{"compound": "trigonal Cu2AlGaO4", "space_group": "P-3m1", "system": "(11-20) surface, film thickness 5.9 Å", "method": "r2SCAN+D3(BJ)-ATM", "electron affinity [eV]": 3.47}
{"compound": "PbTaSi2C2Ge2", "space_group": "P2", "method": "SCAN", "remark": "doubtful: it includes the strain energy of another functional's geometry", "formation energy [eV/atom]": 0.49}
{"compound": "CoPt2Ni", "space_group": "Pmmm", "system": "(110) surface, 4.3 Å film", "method": "SevenNet-0 (machine-learned potential)", "surface energy [J/m2]": 1.60}
{"compound": "tetragonal Li3PSe4", "space_group": "I-42m", "method": "PBE+D3(BJ)", "remark": "doubtful: it includes the strain energy of another functional's geometry", "formation energy [eV/atom]": -0.75}
{"compound": "orthorhombic Ni3Sn", "space_group": "Pmmn", "system": "(1 0 0) surface, film thickness 8.4 Å", "method": "DFT (PBEsol)", "mean distance to the nearest neighbour [Å]": 2.517, "distance between the film's outermost nuclei [Å]": 6.629, "shortest distance between two atoms [Å]": 2.487}
{"compound": "t-HfO2", "system": "(1 0 1) surface, film thickness 8.8 Å", "method": "DFT (PBE)", "electron affinity [eV]": 2.51, "expt.": "HfO2 (phase not stated): electron affinity 2.5 eV"}
{"compound": "zincblende AlAs", "method": "GFN1-xTB (tight binding)", "volume [Å³/atom]": 21.7, "expt.": "volume 22.67 Å³/atom (diffraction)"}
{"compound": "monoclinic Pb6S5Se", "space_group": "P2/m", "system": "(1 1 0) surface, film thickness 7.4 Å", "method": "DFT (PBE)", "ionization potential [eV]": 5.10}
{"compound": "β-Si3N4", "method": "DFT (PBEsol)", "lattice constant a [Å]": 7.628, "lattice constant c [Å]": 2.912, "expt.": "a = 7.608, c = 2.911 Å (hexagonal, 298 K, hexagonal form with the shorter c axis)"}
{"compound": "hexagonal TaMoS4", "space_group": "P-6m2", "system": "As replacing S (AsS) (next to 3 Ta), on 1 of 16 sublattice sites", "method": "rev-vdW-DF2", "density of states within about 0.4 eV of the Fermi level [states/eV per atom]": 0.367}
{"compound": "monoclinic TiNbCN", "space_group": "C2/m", "system": "(0 1 0) surface, film thickness 7.7 Å", "method": "r2SCAN+rVV10", "remark": "doubtful: it includes the strain energy of another functional's geometry", "surface energy [J/m2]": 3.41}
{"compound": "cubic TaWMo2", "space_group": "Fm-3m", "system": "(1 1 0) surface, film thickness 9.0 Å", "method": "optB88-vdW", "work function [eV]": 4.80}
{"compound": "trigonal InAl2P3", "space_group": "P3m1", "system": "(11-20) surface, film thickness 6.0 Å", "method": "PBE0@PBE", "calculated band gap [eV]": 2.01}
{"compound": "orthorhombic ordered Hf0.5Zr0.5Si2", "space_group": "Amm2", "system": "(0 1 0) surface, film thickness 3.7 Å", "method": "DFT (PBE)", "work function [eV]": 4.54}
{"compound": "tetragonal Pt", "space_group": "I4/mmm", "system": "neutral interstitial H atom (H_i), biaxial ε∥ = -1% on (001), 27 atoms/cell", "method": "DFT (PBE)", "remark": "doubtful", "density of states within about 0.4 eV of the Fermi level [states/eV per atom]": 1.459}
{"compound": "AlIn5PNAs3Sb", "space_group": "P1", "method": "DFT (PBE)", "energy of mixing from AlIn5P2As3Sb and AlIn5N2As3Sb in the P1 structure [meV/atom]": 8.424}
{"compound": "orthorhombic Si3GeSn2", "space_group": "Imm2", "system": "(1 0 0) surface, H-capped slab of thickness 8.2 Å", "method": "DFT (LDA)", "calculated smallest direct gap [eV]": 0.809}
{"compound": "orthorhombic SrBiO2Br", "space_group": "Cmcm", "system": "(1 0 0) surface, film thickness 8.8 Å", "method": "hybrid DFT (HSE06)", "calculated band gap [eV]": 2.35}
{"compound": "trigonal W2Mo2S5Se3", "space_group": "P3m1", "system": "neutral S vacancy (VS) (site 5 of 5), vs. pure elements, 36 atoms/cell", "method": "PBE+D3(BJ)", "formation energy [eV]": 3.59}
{"compound": "Mg2TiGeO6", "space_group": "R3", "system": "Ga substituting for Ti, 1 in 4", "method": "DFT (r2SCAN)", "remark": "doubtful: it includes the strain energy of another functional's geometry", "substitution energy [eV]": 6.19}
{"compound": "rocksalt TiC", "space_group": "Fm-3m", "system": "(0 0 1) surface, film thickness 12.9 Å", "method": "PET-OMAD-S (machine-learned potential)", "surface energy [J/m2]": 1.96, "expt.": "TiC (Fm-3m): mean surface energy 1.19 J/m² (face)"}
{"compound": "Ga5AlN4P2", "space_group": "Cm", "system": "C substituting for N (site 1 of 4), 25% C", "method": "DFT (PBE)", "calculated gap between filled and empty levels [eV]": 0.000}
{"compound": "monoclinic HfSnSe2Te2", "space_group": "Pm", "system": "ultrathin sheet, 1 ML", "method": "PBE+D3(BJ)", "remark": "doubtful", "work function [eV]": 5.33}
{"compound": "face-centered cubic Au", "system": "(0 0 1) surface, film thickness 8.2 Å", "method": "DFT (PBE)", "density of states within about 0.2 eV of the Fermi level [states/eV per atom]": 0.284}
{"compound": "infinite-layer CaCuO2", "system": "neutral Ca vacancy (VCa), 32-atom simulation cell", "method": "AM05", "density of states within about 0.4 eV of the Fermi level [states/eV per atom]": 0.393}
{"compound": "In6SbAs4P", "space_group": "Cm", "system": "neutral Sb-on-In antisite (site 4 of 4), 36-atom cell", "method": "DFT (PBE)", "remark": "doubtful", "net spin moment of the cell [μB]": 0.193, "largest spin moment on one atom [μB]": 0.044}
{"compound": "cubic ordered GaSb0.25As0.75", "space_group": "P-43m", "method": "DFT (PBEsol)", "shear modulus (Hill average) [GPa]": 38.49, "Young's modulus (Hill average) [GPa]": 96.12, "energy of mixing from GaAs and GaSb in the F-43m structure [meV/atom]": 25.11, "Poisson's ratio (Hill average)": 0.249, "Vickers hardness (empirical estimate) [GPa]": 5.811, "longitudinal speed of sound in a polycrystal [km/s]": 4.624}
{"compound": "monoclinic NbMoReS6", "space_group": "Cm", "system": "ultrathin sheet, thickness of 3 layers", "method": "r2SCAN+D3(BJ)", "electron effective mass [m_e]": 0.69}
{"compound": "ilmenite-type MnSnO3", "space_group": "R-3", "system": "neutral Sn-on-Mn antisite, 40-atom cell", "method": "DFT (r2SCAN)", "net spin moment of the cell [μB]": 5, "largest spin moment on one atom [μB]": 4.155}
{"compound": "tetragonal Co3Pt2Cu3", "space_group": "P4mm", "method": "DFT (PBEsol)", "formation energy [eV/atom]": -0.04}
{"compound": "tetragonal ordered Cd0.5Zn0.5Te", "space_group": "I-42d", "system": "(1 1 0) surface, film thickness 6.7 Å", "method": "HSE06@PBE", "calculated smallest direct gap [eV]": 2.413}
{"compound": "monoclinic SnSi4C2Ge3", "space_group": "Cm", "system": "Bi replacing Ge (BiGe) (site 3 of 3), on 1 of 9 sublattice sites", "method": "DFT (r2SCAN)", "lattice constant a [Å]": 12.28, "lattice constant b [Å]": 3.729, "lattice constant c [Å]": 9.046, "mean distance from the doped site to its 4 nearest neighbours [Å]": 2.612, "change in volume per atom [%]": 2.544}